r²SCAN gives wurtzite boron phosphide (at 4 GPa) an atomic volume of 11.4 Å³ per atom. When BP (F-43m) at ambient pressure is measured, the volume is 11.77 Å³/atom (diffraction). GGA-PBEsol predicts that HfSiC2 [P-4m2] has an atomic volume of 12.9 Å³ per atom. optB86b-vdW predicts that RuRh [R-3m] has an atomic volume of 13.7 Å³ per atom. LDA+U predicts that wurtzite zinc sulphide has an atomic volume of 17.8 Å³ per atom. Experimentally, it has a volume of 19.81 Å³/atom (diffraction). PET-MAD-S 1.6 (machine-learned potential) predicts that AlB2As3 [I-4m2] has an atomic volume of 16.5 Å³ per atom. GGA-PBEsol gives rutile rhodium dioxide an atomic volume of 10.2 Å³ per atom. r²SCAN predicts that wurtzite beryllium telluride [P6_3mc] has an atomic volume of 22.7 Å³ per atom. GGA-PBE predicts that Al2PSb [P-4m2] has an atomic volume of 25.2 Å³ per atom. PBE+D3(BJ) predicts that brucite MgH2O2 [P-3m1] (+3% biaxial strain in the (0001) plane) has an atomic volume of 8.3 Å³ per atom. As measured, unstrained MgH2O2 (P-3m1) has a volume of 8.15 Å³/atom (diffraction). LDA gives Ta3V [Fm-3m] an atomic volume of 16.0 Å³ per atom. GGA-PBE gives MoRu5 [P-6m2] an atomic volume of 14.1 Å³ per atom. LDA predicts that B2 rhodium aluminide has an atomic volume of 12.9 Å³ per atom. MACE-MPA-0 (machine-learned potential) predicts that rocksalt titanium monocarbide has an atomic volume of 10.2 Å³ per atom. When it is measured, the volume is 10.13 Å³/atom (diffraction). GGA-PBEsol gives InP (indium(III) phosphide) (+1% biaxial strain in the (111) plane) an atomic volume of 25.8 Å³ per atom. In the lab, unstrained InP (F-43m) shows a volume of 25.27 Å³/atom (diffraction). GGA-PBEsol gives BaMg2Sb2 [P-3m1] an atomic volume of 31.6 Å³ per atom. Experimentally, it has a volume of 31.92 Å³/atom (diffraction). LDA predicts that LiAu2Al [Fm-3m] has an atomic volume of 14.6 Å³ per atom. GGA-PBEsol predicts that Ni3OsAl4 [Im-3m] has an atomic volume of 12.3 Å³ per atom. MEAM (force field) gives body-centered cubic vanadium (+1.5% biaxial strain in the (110) plane) an atomic volume of 14.1 Å³ per atom. In the lab, unstrained V (Im-3m) shows a volume of 13.86 Å³/atom (diffraction). GFN1-xTB (tight binding) gives InGaN2 [P-4m2] (+1% biaxial strain in the (110) plane) an atomic volume of 15.0 Å³ per atom. PET-OMat-S (machine-learned potential) predicts that Ir2CuAl [P3m1] has an atomic volume of 13.9 Å³ per atom. rigid-ion Morse (force field) predicts that rhombohedral BTO (+1% biaxial strain in the (0001) plane) (remark: doubtful) has an atomic volume of 13.0 Å³ per atom. In the lab, unstrained BaTiO3 (R3m) shows a volume of 12.84 Å³/atom (diffraction). WC predicts that CsAu3Te2 [P-3m1] has an atomic volume of 32.7 Å³ per atom. SCC-DFTB (tight binding) predicts that 4H-elemental silver (started as P63/mmc) has an atomic volume of 19.3 Å³ per atom. Experiment gives it a volume of 18.04 Å³/atom (diffraction). GGA-PBEsol predicts that zinc-blende CdTe [F-43m] (-1.5% biaxial strain in the (110) plane) has an atomic volume of 33.8 Å³ per atom. In experiments on unstrained CdTe (F-43m), the volume is 34.01 Å³/atom (diffraction). GGA-PBE gives ScAuGe [P63mc] (-4.5% biaxial strain in the (0001) plane) an atomic volume of 18.1 Å³ per atom. Measurements on unstrained ScAuGe (P63mc) find a volume of 18.34 Å³/atom (diffraction). PET-OMat-S+D3(BJ) (machine-learned potential) predicts that GaAs (gallium(III) arsenide) (at 1 GPa) has an atomic volume of 22.6 Å³ per atom. In the lab, GaAs (F-43m) at ambient pressure shows a volume of 22.59 Å³/atom (diffraction). PET-OMAD-S (machine-learned potential) gives Cs2HgO2 [I4/mmm] an atomic volume of 27.4 Å³ per atom. In the lab, Cs2HgO2 (I4/mmm) shows a volume of 27.46 Å³/atom (diffraction). GGA-PBEsol gives RuNbCN [R3m] an atomic volume of 10.5 Å³ per atom. PET-OMAD-S (machine-learned potential) predicts that ScTi2B6 [R-3m] has an atomic volume of 8.8 Å³ per atom. GGA-PBE predicts that RhCuAl2 [P4/mmm] has an atomic volume of 13.6 Å³ per atom. r²SCAN predicts that CrB-type niobium monoboride [Cmcm] has an atomic volume of 11.4 Å³ per atom. As measured, it has a volume of 11.39 Å³/atom (diffraction). GGA-PBEsol gives Sr2SeO [P4/mmm] an atomic volume of 24.3 Å³ per atom.